Calculated properties

Crystal  Symmetry  Case  Functional  Remark  Work function φ [eV]  experiment
GST-124  No. 160  two-dimensional crystal, 2 ML  HSE  doubtful: the step to a band edge, which was taken from another method's bands, may not hold here  5.47  -
Pt$_{2}$Si$_{3}$  No. 194  (0001) face, 6.1 Å slab  r²SCAN  -  4.23  -
lanthanum tritelluride  No. 63  two-dimensional crystal, 1L nanosheet  PBE+D3(BJ)  -  4.97  LaTe3 (Cmcm): work function 4.7 eV (film, 20 nm, (010) face, Kelvin probe force microscopy immediately after exfoliation)
CuSnO$_{2}$  No. 99  two-dimensional crystal, 3 ML  LDA  doubtful: the k-mesh, or the interpolation on it, may be too coarse  5.61  -
WFe$_{2}$Al  No. 225  (110) face, 6.2 Å slab  GGA-PBE  not the ground state  4.73  -
HfZr$_{2}$N$_{3}$  No. 71  (001) face, 14.6 Å slab  GGA-PBE  -  2.92  -
MgCu  No. 99  (110) face, 8.8 Å slab  GGA-PBEsol  -  3.93  -
MgDy  No. 221  (110) face, 5.3 Å slab  GGA-PBEsol  -  3.46  -
Pt$_{3}$SSe$_{5}$  -  Sb replacing S (Sb$_{\mathrm{S}}$) in a sheet, 1 out of 4  GGA-PBEsol  doubtful  5.47  -
WMoS3Se  -  Sc substituting for Mo in a sheet, 25% Sc  WC  doubtful  5.78  -
LiIrGa$_{2}$  -  thin (110)-oriented layer, t ≈ 8 Å, outermost Li atoms replaced with Cd  rev-vdW-DF2  -  4.36  -
TiW  Cmmm  (010) surface, 13.7 Å film  GGA-PBEsol  -  4.12  -
Y$_{2}$BiO$_{2}$  No. 139  (101) face, 11.1 Å slab  GGA-PBEsol  -  2.33  -
Ti$_{2}$GaAs$_{3}$  No. 187  (11-20) face, 7.2 Å slab  GGA-PBE  -  4.76  -
FeCo$_{2}$NiB$_{2}$  No. 42  (110) face, 3.6 Å slab  GGA-PBEsol  -  4.54  -
hcp cobalt metal  No. 194  (0001) face, 10.1 Å slab  GGA-PBE  -  4.96  work function 5.1 eV (hcp, (0001) face, 300 K, photoemission)
PtCoAl  No. 107  (100) face, 6.9 Å slab  LDA  -  4.97  -
MnNiP  Pnma  (010) surface, 3.4 Å film  GGA-PBE  -  4.44  -
CaCd$_{3}$  No. 221  (111) face, 13.2 Å slab  revPBE  -  2.80  -
CoNiAl$_{2}$  No. 4  (100) face, 9.1 Å slab  GGA-PBEsol  -  4.62  -
HfTiSe2Te2  P2/m  sheet, 2 layers  LDA  -  5.25  -
GeSi$_{2}$C$_{2}$Sn  No. 156  (11-20) face, 7.0 Å slab  GGA-PBEsol  -  4.75  -
YCI  -  Te replacing I (Te$_{\mathrm{I}}$) in a sheet, 1 out of 8  AM05  doubtful  4.18  -
WMo  Imma  (010) surface, 8.9 Å film  LDA  -  4.60  -
copper  -  thin (110)-oriented layer, thickness t ≈ 10 Å  GGA-PBE  -  4.46  -
rhombohedral Sb  R-3m  (10-11) surface, 18.0 Å film  GGA-PBE  -  4.49  Sb (R-3m): work function 4.55 eV (polycrystal, preferred literature value)
NiCuSb$_{2}$  No. 164  (10-10) face, 10.5 Å slab  GGA-PBEsol  -  4.49  -
2H-tantalum disulphide  No. 194  two-dimensional crystal, 2 ML  LDA  -  6.24  TaS2 (P63/mmc): work function 5.6 eV
Mo$_{3}$CrN$_{4}$  No. 164  (10-10) face, 12.3 Å slab  GGA-PBE  doubtful  4.77  -
Hf2CO  R-3m  (10-10) surface, 3.7 Å film  GGA-PBE  -  3.64  -
CaF2-type nickel disilicide  -  (111) face, 12.4 Å slab  rev-vdW-DF2  -  4.81  NiSi2 (Fm-3m): work function 5.03 eV
zirconium disulphide  -  Br replacing S (Br$_{\mathrm{S}}$) in a sheet, 1 out of 24  GGA-PBEsol  doubtful  5.32  -